formula & symmetry & system & functional & remark & result & experiment \\
\hline
CuAlCl4 & P-42c & +4.5% shear strain between [001] and [110] & DFT-PBEsol & - & static k value 5 & - \\
V4TiCN4 & P3m1 & - & SevenNet-l3i5 (machine-learned potential) & - & softest optical mode frequency at q = 0 (negative if unstable) 108.3 cm⁻¹ & - \\
Se (selenium) & #154 & - & rev-vdW-DF2 & - & atomic volume 28 Å³ per atom & Se (P21/c): volume = 30.13 Å³/atom (diffraction) \\
BaSnO2 & P4mm & - & TASK & - & CBM effective mass 0.43 m₀ & - \\
LaKC$_2$O$_6$ & #8 & - & AM05 & - & atomic volume 14 Å³ per atom & - \\
cubic strontium titanate & - & -0.8% uniaxial strain along [110] & r²SCAN+rVV10 & - & calculated band-gap energy 2.3 eV & unstrained SrTiO3 (Pm-3m): band gap = 3.2 eV (bulk) \\
GaCd$_2$Ni$_3$ & #123 & - & MACE-MPA-0 (machine-learned potential) & - & C$_{44}$ 70.13 GPa; Voigt-Reuss-Hill Poisson ratio ν$_{VRH}$ 0.343; longitudinal wave velocity of the polycrystalline aggregate 4.294 km s⁻¹; polycrystalline transverse sound velocity 2.099 km s⁻¹; Debye temperature from elastic constants 288.7 K & - \\
W$_3$CrC$_2$N$_2$ & #42 & - & SevenNet-0 (machine-learned potential) & - & atomic volume 10 Å³ per atom & - \\
Mn2SeTe & Cm & +2% biaxial strain in the (010) plane & DFT-PBEsol & - & largest local spin magnetic moment μ$_{spin}$ 4.049 μB; strain energy E$_s$ 3.338 meV atom⁻¹; half-trace of the in-plane stress tensor (compression negative) 1.120 GPa & - \\
Mg$_5$S$_2$Se$_3$ & #119 & - & PET-OMat-S (machine-learned potential) & - & bulk modulus B 49 GPa & - \\
BiSnMn$_6$ & #187 & - & DFT-PBE & - & enthalpy of formation 0.3 eV per atom & - \\
Ni3Au3Sn2 & Pm & - & WC & doubtful: it includes the strain energy of another functional's geometry & enthalpy of formation -0.1 eV per atom & - \\